DFT results

Calculations on O3 S1 Zn4 (space group I4̄2m) (at a pressure of 4 GPa) with r²SCAN yield a lowest optical phonon frequency at Γ (imaginary shown as negative) of 110.6 1/cm, a mean clamped-ion dielectric constant of 4.861 and a zero-frequency electronic refractive index (directional average) of 2.205.
Calculations on RbCdGaBr6 (space group P312) with GGA-PBEsol yield a cell volume per atom of 34.5 Å3/atom.
Calculations on O5 Ta2 (space group Pmmn) (at a pressure of 10 GPa) with GGA-PBEsol yield a lowest optical phonon frequency at Γ (imaginary shown as negative) of -74.89 1/cm.
With r²SCAN, we obtain for Al3 Ba1 Pt1 (space group I4mm) a cell volume per atom of 22.2 Å3/atom.
With GGA-PBEsol, we obtain for Au2 Cu1 (space group P4/nmm) a lowest optical phonon frequency at Γ (imaginary shown as negative) of 50.75 1/cm.
With PBEsol+SOC, we obtain for Ag1 Cu2 (space group P4/nmm) (keeping the Cu₂Sn lattice) a density of states within about 0.2 eV of the Fermi energy of 0.291 states/eV per atom.
Calculations on ordered Cd₀.₅Zn₀.₅Se₀.₅Te₀.₅ (space group Pmm2) (under biaxial strain of +3% in the (001) plane) with GGA-PBEsol yield a cell volume per atom of 28.5 Å3/atom.
Experiment gives HgS (F-43m) a volume of 25.05 Å³/atom (diffraction). Calculations on beta-HgS (space group F-43m) with r2SCAN0 yield a cell volume per atom of 25.5 Å3/atom.
With r²SCAN, we obtain for ordered Ti₀.₅Zr₀.₅Se₀.₅Te₁.₅ (space group P3m1) (keeping the TiMoSeTe₃ lattice) a density of states within about 0.2 eV of the Fermi energy of 0.382 states/eV per atom.
Calculations on Ga2 Ge1 Mg1 N4 (space group Pm) (keeping the MgAl₂GeN₄ lattice) with DFT-LDA yield a computed band gap Eg of 1.94 eV.
Calculations on Al1 K1 Te2 (space group C2) with GGA-PBEsol yield a direction-averaged hole mass mh (harmonic mean) of 1.203 m_e, a G_VRH of 2.76 GPa, an E_Hill of 7.67 GPa, a ν (Hill average) of 0.387 and a longitudinal acoustic velocity (polycrystalline average) of 2.155 km/s.
Calculations on Bi1 Cl1 Sr2 (space group R3̄m) with HSE12 yield a computed band gap Eg of 1.34 eV.
Calculations on YPd2P2 (space group P4/mmm) with r²SCAN yield a cell volume per atom of 16.6 Å3/atom.
Calculations on Ga3AlN3As (space group P3m1) with SCAN+rVV10 yield a formation energy from the elements of -0.42 eV per atom.
With GGA-PBEsol, we obtain for LaInO3 (space group P63/mmc) (-1% uniaxial strain along [11-20]) a lowest optical phonon frequency at Γ (imaginary shown as negative) of 67.87 1/cm, a mean clamped-ion dielectric constant of 4.607 and a zero-frequency electronic refractive index (directional average) of 2.146.
Calculations on ordered Sr₀.₅Ca₀.₅WO₄ (space group I4̄) with GGA-PBEsol yield a G_VRH of 32.50 GPa, an E_Hill of 85.32 GPa, a highest Γ-point phonon frequency of the simulation cell of 913.3 1/cm, a ΔH_mix relative to SrWO₄ (I41/a) and CaWO₄ (I41/a) of 7.642 meV atom⁻¹, a ν (Hill average) of 0.312 and a longitudinal acoustic velocity (polycrystalline average) of 4.336 km/s.
Calculations on Li1 O8 (space group C2) (under biaxial strain of -1.6% in the (001) plane) with GGA-PBEsol yield a cell volume per atom of 10.0 Å3/atom.
Calculations on CdGaSbTe (space group R3m) with SevenNet-0 (machine-learned potential) (remark: without LO-TO splitting) yield a highest optical phonon frequency at Γ of 162 1/cm.
With r²SCAN, we obtain for TiCu2Zn (space group F-43m) a lowest optical phonon frequency at Γ (imaginary shown as negative) of 167.4 1/cm.
Calculations on Ag2 Cd1 Ge1 Se2 Te2 (space group C2) (under biaxial strain of -1.5% in the (100) plane) with GW (G0W0 from r2SCAN) yield a computed direct gap Eg,dir of 0.647 eV.
Experimentally, unstrained LaNbO4 (monoclinic fergusonite, C2/c) has a band gap of 4.35 eV (powder, UV-vis diffuse reflectance). Calculations on fergusonite LaNbO4 (space group C2/c) (+2.4% biaxial strain in the (001) plane) with GGA-PBEsol yield a computed direct gap Eg,dir of 3.967 eV.
With HSEsol, we obtain for As1 Au1 O4 (space group I4̄) a computed direct gap Eg,dir of 4.008 eV and a direction-averaged hole mass mh (harmonic mean) of 3.147 m_e.
With PET-OMat-S (machine-learned potential), we obtain for Co6 Pd3 Rh1 (space group Amm2) a bulk modulus K of 175 GPa.
Calculations on O3 Sn1 Sr1 (space group Cmcm) with r²SCAN yield a lowest optical phonon frequency at Γ (imaginary shown as negative) of 93.49 1/cm, a mean clamped-ion dielectric constant of 3.939 and a zero-frequency electronic refractive index (directional average) of 1.985.
Calculations on Al2 Mo1 Pt1 (space group P4/mmm) (under biaxial strain of -1% in the (001) plane) with rev-vdW-DF2 (remark: without LO-TO splitting) yield a highest optical phonon frequency at Γ of 356 1/cm.
Calculations on C1 Si3 (space group P3m1) (at a pressure of 3 GPa) with HSE yield a computed band gap Eg of 0.00 eV.
With GW (G0W0 from PBE), we obtain for ordered AlAs₀.₈Sb₀.₂ (space group R3m) (keeping the Ga₅As₄Sb lattice) a computed band gap Eg of 1.25 eV.
In experiments on CdSe (P63mc), a = 6.05 Å and the density is 5.66 g/cm³. With r²SCAN, we obtain for wurtzite CdSe a lattice parameter a of 4.340 Å, a c-axis lattice parameter of 7.078 Å, a D_calc of 5.504 g/cm^3, a mean nearest-neighbour (NN) spacing of 2.655 Å and a mean nearest-neighbour (NN) distance of selenium for a coordination number of 4 of 2.657 Å.
In experiments on unstrained Mn2AlB2 (Cmmm), the ordered moment is 0.71 μB (for Mn, 1.6 K, neutron powder diffraction). Calculations on Mn₂AlB₂ MAB phase (under biaxial strain of +3% in the (001) plane) with r²SCAN yield a density of states within about 0.2 eV of the Fermi energy of 0.433 states/eV per atom, a spin polarisation near the Fermi level of 15.22 %, a maximum spin magnetic moment on a single atom of 0.830 Bohr magnetons, an energy relative to the unstrained structure of 25.99 meV atom⁻¹ and an avg. in-plane stress (+ = tension) of 12.33 GPa.
With GGA-PBEsol, we obtain for LuNbN2 (space group P63/mmc) a lowest optical phonon frequency at Γ (imaginary shown as negative) of 87.48 1/cm.
Calculations on InSbO4 (space group Cmcm) with r²SCAN yield a lowest optical phonon frequency at Γ (imaginary shown as negative) of 99.07 1/cm.
With r2SCAN+D3(BJ), we obtain for K2SrSnS4 (space group I-42m) (-1.5% biaxial strain in the (001) plane) a lowest optical phonon frequency at Γ (imaginary shown as negative) of 73.85 1/cm, a mean clamped-ion dielectric constant of 4.391, a zero-frequency electronic refractive index (directional average) of 2.095 and an extraordinary minus ordinary refractive index of 0.070.